Simulation summary

We ran r2SCAN+rVV10 on Sr$_4$PbAs$_4$ (P-43n) and found that its E$_{form}$ is -1.08 eV per atom.
When LiBa$_3$Mg (Pmc2$_1$) is calculated with PBEsol, the mean atomic volume is 45.3 Å³ per atom.
We ran r2SCAN+D4 on NbSeS (Pnma) (remark: the magnetic order is undecided) and found that its max. atomic moment is 0.46 μB, its magnetization is 0.15 T, its magnitude of the spin polarization at the Fermi level is 69 % and its FM stabilisation energy against the most favourable competing order is 0.0 meV per magnetic atom.
We ran r2SCAN+rVV10 on Bi2GeS4 (R-3m) and found that its bulk modulus B$_0$ is 40 GPa.
When Y$_4$Zr$_3$O$_{12}$ (P1) is calculated with HSE06, the mean atomic volume is 13.0 Å³ per atom.
When a Sc$_4$As$_2$O(101) slab (I4/mmm) is calculated with r2SCAN+rVV10, the E$_{vac}$ − E$_F$ is 3.01 eV.
When Mg$_2$Pd$_5$Cu (Pbam) is calculated with r2SCAN, the crystallographic density D$_x$ is 9.06 g/cm3, the energy above the lowest-energy combination of other phases is 14 meV per atom, the E$_{coh}$ is 3.94 eV per atom and the total DOS at the Fermi energy is 0.46 per eV per atom.
When Sc$_5$Sb$_4$Se (Immm) is calculated with r2SCAN (remark: 100% if the elements aren't told apart), the percentage of total facet area from the dominant form in the equilibrium morphology is 67 %.
When Ag$_2$BeSnS$_4$ (I-42m) is calculated with r2SCAN+rVV10, the calculated energy band gap is 0.77 eV.
When SrErF5 (P21/c) is calculated with r2SCAN+rVV10, the bulk modulus B$_0$ is 85 GPa.
When magnesia (MgO) (F-43m) is calculated with QSGW, the smallest direct gap from quasiparticle self-consistent GW is 8.44 eV. Experiment gives MgO (Fm-3m) a band gap of 7.8 eV.
When Y$_{15}$ScAu$_{16}$ (Fm-3m) is calculated with PBEsol, the shear modulus μ is 35 GPa and the elastic modulus (E) is 93 GPa.
We ran HSEsol on MgCd2Se2S (Cmc21) and found that its calculated smallest direct band-gap energy E$_g$,dir is 2.36 eV, its calculated band gap in the presence of spin-orbit coupling is 2.26 eV, its crystallographic density D$_x$ is 4.67 g/cm3 and its energy above the lowest-energy combination of other phases is 44 meV per atom.
When WSi$_8$As$_7$S$_8$ (P1) is calculated with r2SCAN+rVV10, the mean atomic volume is 22.0 Å³ per atom.
We ran r2SCAN+rVV10 on silver(I) iodide (AgI) (F-43m) and found that its shear modulus μ is 4 GPa and its elastic modulus (E) is 12 GPa. In experiments on AgI (wurtzite, P63mc), the shear modulus is 4.39 GPa (298 K, Hill average of measured single-crystal constants, ultrasonic pulse). In experiments on AgI (β, P63mc), the Young's modulus is 12 GPa.
We ran r2SCAN+D4 on VS$_2$Cl$_2$ (P-1) and found that its shear modulus μ is 16 GPa and its elastic modulus (E) is 39 GPa.
When an orthorhombic bismuth metasilicate(310) slab (Cmc2$_1$) is calculated with HSE06, as a correction to r2SCAN (remark: about 1.4 eV less on a face of like energy), the E$_{vac}$ − E$_C$ (HSE06) is 3.27 eV and the IP_HSE06 is 7.29 eV.
We ran r2SCAN on Sc$_6$S$_5$ (C2/m) and found that its net magnetic moment μ is 0.00 μ_B/atom.
When Sc2Pd5Ge3 (Cmc21) is calculated with r2SCAN, the mean atomic volume is 16.4 Å³ per atom.
When LaFe(BO3)2 (R-3) is calculated with r2SCAN+U, the crystallographic density D$_x$ is 4.61 g/cm3 and the energy above the lowest-energy combination of other phases is 25 meV per atom.
We ran r2SCAN on a NaZnGe(121) slab (Imm2) and found that its surface energy is 0.56 J/m^2.
When cubic Pb$_2$MgTeO$_6$ is calculated with r2SCAN+rVV10, the mean atomic volume is 12.6 Å³ per atom. As measured, it has a volume of 12.72 Å³/atom (diffraction).
We ran r2SCAN on an ordered AlSb$_{0.5}$P$_{0.5}$(211) slab (I-42d) and found that its surface energy is 0.88 J/m^2.
We ran r2SCAN on a Sr$_5$Rh$_{14}$B$_{10}$(011) slab (Fmmm) and found that its surface energy is 1.78 J/m^2.